Computed values

According to PET-MAD-S 1.6 (machine-learned potential), ScInAlN₃ [P3m1] has a formation energy of -1.1 eV/atom.

At the PBEsol level, MgZn2O3 [P3m1] (+1% uniaxial strain along [0001]) shows a bulk modulus of 135 GPa.

At the RPBE level, CsCl-type MgPd [Pm-3m] (+1% biaxial strain in the (001) plane) (remark: doubtful) shows a mean Fermi velocity of 6.664 10⁵ m/s and an energy relative to the unstrained cell of -1.973 meV/atom.

At the PBEsol level, ordered BeTe₀.₅Se₀.₅ [P-4m2] shows a density of 4.793 g/cm³, a mean distance to the nearest neighbour of 2.298 Å, a mean distance from Te to its 4 nearest neighbours of 2.396 Å and a mean distance from Se to its 4 nearest neighbours of 2.266 Å.

According to r2SCAN, cubic perovskite CsHgF₃ (at p = 10 GPa) has a volume of 17 Å³/atom. In experiments on CsHgF3 (Pm-3m) at ambient pressure, the volume is 19.09 Å³/atom (diffraction).

According to SCAN, zinc-blende AlAs has a calculated band gap of 1.8 eV. In the lab, it shows a band gap of 2.16 eV.

According to PBEsol, ScGaN2 [R-3m] (on the lattice of ScInN2) has a mean distance to the nearest neighbour of 2.272 Å and a mean distance from the Ga site to its 6 nearest neighbours of 2.262 Å.

At the r2SCAN level, merenskyite (PdTe₂) (ε_[11-20] = -4.5%, uniaxial) shows a calculated band gap of 0.0 eV. In the lab, unstrained PdTe2 (P-3m1) shows a band gap of 0 eV (a metal, no gap).

At the LAK level, BaSrMo2O8 [I-4] (remark: doubtful: it includes the strain energy of another functional's geometry) shows an energy of mixing from BaMoO4 and SrMoO4 in the I41/a structure of 10.06 meV/atom.

According to PET-OMAD-S (machine-learned potential), ZrP [Fm-3m] has a bulk modulus of 139 GPa.

At the LDA level, TiAu2Al [Fm-3m] (on the lattice of ScAu2Al) shows a calculated band gap of 0.0 eV.

At the PBEsol level, YAlN₂ [P3m1] shows a formation energy of -1.3 eV/atom.

At the PBEsol level, BeZnSe2 [R3m] shows a volume of 20 Å³/atom.

According to PBEsol, MoAl2 [P6/mmm] has a lowest optical phonon at the zone centre (negative if imaginary) of -54.15 cm⁻¹.

According to PBEsol, HfOS [P2₁3] (remark: doubtful) has a mean distance to the nearest neighbour of 2.224 Å.

At the PBEsol level, TaIrCo₂ [P4/mmm] shows an elastic Debye temperature of 456.9 K.

According to PBE, Al2PN [P-4m2] (remark: without LO-TO splitting) has a highest zone-center phonon frequency of 510 cm-1.

According to PBEsol, Ti₂ZrC₃ [I4/mmm] has a bulk modulus of 247 GPa.

According to CHGNet 0.3.0 (machine-learned potential), cubic TaC (remark: without LO-TO splitting) has a highest zone-center phonon frequency of 235 cm-1.

According to PET-MAD-S 1.6+D3(BJ) (machine-learned potential), CaZn₂P₂ [P-3m1] (at p = 20 GPa) has a mean lattice thermal conductivity at 300 K of 14.31 W/(m K), a lattice thermal conductivity across the c axis at 300 K of 15.59 W/(m K), a lattice thermal conductivity along the c axis at 300 K of 11.76 W/(m K) and a mean lattice thermal conductivity at 300 K with a single isotope of each element of 15.04 W/(m K). In the lab, CaZn2P2 (P-3m1) at ambient pressure shows a thermal conductivity of 3.3 W/(m K) (295 K, experimental lattice thermal conductivity).

According to PBE, HfTi₂B₆ [R-3m] has an elastic Debye temperature of 936.6 K.

According to optB88-vdW, AsAlNP [Pmm2] has a volume of 16 Å³/atom.

At the PET-OMat-S (machine-learned potential) level, breithauptite (NiSb) [P63/mmc] shows a lowest optical phonon at the zone centre (negative if imaginary) of 129.3 cm⁻¹.

At the LDA level, zinc-blende AlP [F-43m] shows a hole mass (harmonic mean over directions) of 0.345 m_e, a shear modulus (Hill average) of 46.99 GPa, a Young's modulus (Hill average) of 120.0 GPa, an elastic constant C11 of 131.7 GPa and an elastic constant C12 of 68.54 GPa.